{"compound": "monoclinic LiSi2N3", "space_group": "Cc, monoclinic", "method": "r2SCAN", "calculated band gap E_g [eV]": 3.6, "experiment": "LiSi2N3 (Cmc21): optical gap = 6.4 eV (the energy of exciton creation, at an unstated temperature, by diffuse reflectance)"}